Formula	Space group	experimental value	Functional	Remark	Formation energy [eV per atom]
monoclinic barium molybdate	#11	BaMoO4 (scheelite, tetragonal, I41/a): formation enthalpy -1548 kJ/mol (powder, 298.15 K, solution calorimetry)	DFT (LDA)	doubtful: it includes the strain energy of another functional's geometry	-2.80
rhombohedral HgMg3Te3Se	#160	-	DFT (PBEsol)	-	-0.72
Ca2RuN2	I4/mmm	-	SCAN+rVV10	-	-0.77
monoclinic Ba3Pd3Zn3CdSi2	#8	-	N12	-	-0.38
Sc2PdAg	Fm-3m	-	DFT (PBEsol)	-	-0.59
tetragonal Hg2ZnSeTe2	#119	-	DFT (PBEsol)	-	-0.24
monoclinic Ag5In	#12	-	WC	doubtful: it includes the strain energy of another functional's geometry	-0.04
tetragonal Fr2K2OCl2	#139	-	r2SCAN+D3(BJ)-ATM	-	-1.81
tetragonal Y3RuAu2	#123	-	SevenNet-0 (machine-learned potential)	-	-0.73
orthorhombic IrCuAl2	#67	-	WC	doubtful: it includes the strain energy of another functional's geometry	-0.67
tetragonal Ba2Li	#140	-	DFT (r2SCAN)	-	0.03
Sc2CoAl8	P4/mmm	-	DFT (LDA)	-	-0.53
tetragonal MgCdZn2Se4	#121	-	BLYP	-	-0.96
GaAl6As7	R3m	-	vdW-DF3-opt2	-	-0.51
orthorhombic MgCuO2	#67	-	RPA@r2SCAN	-	-1.82
rhombohedral Mg2Sc2Rh3	#166	-	PET-MAD-S 1.6 (machine-learned potential)	-	-0.70
cubic InGeSb	#198	-	BEEF-vdW	-	0.22
Y2AgF8	C2/m	-	DFT (PBEsol)	-	-3.25
Ta5Nb	Cmmm	-	RPA@r2SCAN	-	0.01
Rb2GeF4Br2	I4/mmm	-	SevenNet-0 (machine-learned potential)	-	-2.20
tetragonal K2CdSnS4	#82	-	PET-OMat-S+D3(BJ) (machine-learned potential)	-	-0.96
orthorhombic Ga5As4Sb	#44	-	DFT (PBEsol)	-	-0.26
monoclinic Nb4C3	#12	-	DFT (r2SCAN)	doubtful: two programs disagree under PBEsol	-0.64
monoclinic VB3	#12	-	DFT (r2SCAN)	-	-0.55
trigonal In3Ga3As4P2	#156	-	hybrid DFT (HSE06)	doubtful: it includes the strain energy of another functional's geometry	-0.38
trigonal HfWGaC	#164	-	DFT (PBEsol)	-	-0.41
tetragonal TaSbO5	#85	-	r2SCAN+D3(BJ)	-	-2.15
Cd2Hg2S3Se	Pmm2	-	PET-MAD-S 1.6 (machine-learned potential)	-	-0.52
rhombohedral Sr3Ca3PbS8	#166	-	r2SCAN+rVV10	-	-2.05
rhombohedral LaSc2N	#166	-	MACE-MPA-0 (machine-learned potential)	-	-0.87
rhombohedral InGa3AlSb5	#160	-	DFT (r2SCAN)	-	-0.23
hexagonal Zr3IrRhNiAl3	#174	-	DFT (PBEsol)	-	-0.82